DFT results

Q: What does PBE+D3 give for ordered In0.5AlGa0.5O3 (space group R3, no. 146) (remark: doubtful: it includes the strain energy of another functional's geometry)?
A: The formation energy is -2.49 eV atom⁻¹.

Q: What does PBE give for an isolated sheet of GeCrTe3?
A: The maximum local spin moment is 2.852 μB.

Task: estimate the PBE result for the (110) surface of GeAlAsSe (space group P4/mmm) (10.9 Å film).
Answer: density of states within about 0.2 eV of the Fermi energy 0.215 states/eV per atom

Q: What does PBE give for potassium tetrafluoronickelate (space group I4/mmm, no. 139)?
A: The computed width of the largest electronic gap close to EF is 1.694 eV and the computed E_gap (HOMO-LUMO) is 1.694 eV.

Task: estimate the PBE result for Sc2InN3 (space group I4/mmm).
Answer: atomic volume 12.2 Å³ per atom

Task: estimate the PET-OMat-S (machine-learned potential) result for a neutral Al interstitial in InAlPAs (space group R3m) (28-atom cell, from the pure elements).
Answer: defect formation enthalpy ΔHf 2.42 eV

Q: What does r²SCAN give for ordered In0.5Ga0.25Al0.25As (space group R3m, no. 160)?
A: The cell parameter a is 4.166 angstrom and the lattice parameter c is 40.88 angstrom.

Task: estimate the PBE result for the ordered GaP0.5Sb0.5(11-20) surface (space group R-3m, no. 166) (3.7-Å-thick slab).
Answer: E_surf 0.37 J/m2

Task: estimate the PBE result for elemental silver.
Answer: atomic volume 18.1 Å³ per atom
Experimentally, it has a volume of 17.05 Å³/atom (293 K, diffraction).

Q: What does PBEsol give for YScGaAlN4 (space group P2/m)?
A: The mh* (harmonic average over directions) is 0.229 m₀.

Task: estimate the HSE06@PBE result for the CdPbSTe(11-20) surface (space group R3m, no. 160) (4.2-Å-thick slab).
Answer: ionization energy 5.56 eV

Task: estimate the PBEsol result for the W2MoGeSi5(010) surface (space group Cm, no. 8) (6.8-Å-thick slab).
Answer: E_surf 2.39 J/m2

Q: What does SevenNet-l3i5 (machine-learned potential) give for hafnium germanate (space group I4_1/a, no. 88)?
A: The atomic volume is 10.6 Å³ per atom.
In experiments on HfGeO4 (I41/a), the volume is 10.34 Å³/atom (diffraction).

Task: estimate the PBE+D3(BJ) result for Ag4BrClI2 (space group I4mm).
Answer: formation energy -0.40 eV atom⁻¹

Q: What does PET-OMat-S (machine-learned potential) give for Cs2SnPbI6 (space group Pmn2_1, no. 31)?
A: The VRH shear modulus G is 4.43 GPa, the Hill Young's modulus EH is 11.47 GPa, the maximum zone-centre vibrational frequency of the computational cell is 126.7 cm^-1, the CsPbI3–CsSnI3 mixing energy (Pnma endmembers as reference) is 0.080 meV per atom, the Hill-averaged Poisson ratio is 0.294 and the longitudinal wave speed cL in a polycrystal is 1.798 km s⁻¹.

Q: What does LDA give for a gallium-for-tin substitution in ordered Sn0.25Si0.75 (space group Pmma, no. 51) (25% Ga doping)?
A: The density of states within about 0.4 eV of the Fermi energy is 0.085 states/eV per atom.